Calculations on InSb4Te7 (P-3m1) (+1.6% biaxial strain in the (0001) plane) with GGA-PBEsol yield a DOS near E<sub>F</sub> (about ±0.4 eV) of 0.272 states/eV per atom.
Calculations on rhombohedral Mg<sub>2</sub>ScPd<sub>9</sub> (R-3m) (at 4 GPa) with SOGGA11 yield a DOS near E<sub>F</sub> (about ±0.4 eV) of 0.628 states/eV per atom.
Calculations on Cu12Ga3Ge (Fmm2) (+1% biaxial strain in the (100) plane, other dimensions held) with GGA-PBEsol yield a DOS near E<sub>F</sub> (about ±0.4 eV) of 0.303 states/eV per atom, an E(ε) − E(0) of 2.269 meV per atom and a half-trace of the in-plane stress tensor (compression negative) of 3.231 GPa.
Calculations on Nb4TiC3 (P63/mmc) with LAK yield a DOS near E<sub>F</sub> (about ±0.4 eV) of 0.602 states/eV per atom.
With r²SCAN, we obtain for MgScCuZn (F-43m) a DOS near E<sub>F</sub> (about ±0.4 eV) of 0.497 states/eV per atom.
With r²SCAN, we obtain for orthorhombic Y<sub>7</sub>Ni<sub>2</sub>TeSe (Imm2) ([001] axis strained uniaxially by -1%) (remark: doubtful: the average over energy may be far from the value at the Fermi level itself, and can even change the other way) a DOS near E<sub>F</sub> (about ±0.4 eV) of 0.837 states/eV per atom.
With r²SCAN, we obtain for orthorhombic W<sub>3</sub>TaS<sub>6</sub>Te<sub>2</sub> (Imm2) a DOS near E<sub>F</sub> (about ±0.4 eV) of 0.293 states/eV per atom.
Experiment gives NiFe (alloy, Fm-3m) an ordered moment of 2.6 μB (for Fe, neutron diffuse scattering). Calculations on L10 NiFe (P4/mmm) with r²SCAN (remark: not the ground state) yield a DOS near E<sub>F</sub> (about ±0.4 eV) of 0.924 states/eV per atom, a spin polarization around the Fermi energy of 10.40 % and a largest local magnetic moment (spin contribution) of 3.051 μB.
With HSEsol, we obtain for Sr3Fe2O4Cl2 (I4/mmm) (remark: doubtful: the run may have ended in a false, metastable or unconverged electronic or spin state) a DOS near E<sub>F</sub> (about ±0.4 eV) of 0.075 states/eV per atom and a spin polarization around the Fermi energy of -99.92 %.
In the lab, FePd3 (Cu3Au type, Pm-3m) shows an ordered moment of 2.72 μB (for Fe, ordered state). Calculations on FePd3 (P4/mmm) with HISS yield a DOS near E<sub>F</sub> (about ±0.4 eV) of 0.493 states/eV per atom, a spin polarization around the Fermi energy of -25.98 % and a largest local magnetic moment (spin contribution) of 3.958 μB.
Calculations on orthorhombic Pt<sub>2</sub>NiZn (Pmmm) (ferromagnetic) with r²SCAN yield a DOS near E<sub>F</sub> (about ±0.4 eV) of 0.667 states/eV per atom, a spin polarization around the Fermi energy of -57.20 % and a largest local magnetic moment (spin contribution) of 1.000 μB.
Calculations on monoclinic Au<sub>8</sub>AgSn<sub>2</sub> (C2/m) ([100] axis strained uniaxially by -0.5%) with SG4 yield a DOS near E<sub>F</sub> (about ±0.4 eV) of 0.294 states/eV per atom.